How well do first-principles methods describe Cu(C5H3O2N2)(N3) (C2/c)?

Volume: calculated: r2SCAN+rVV10 10.94 Å³/atom | measured: 11.64 Å³/atom (293 K, diffraction)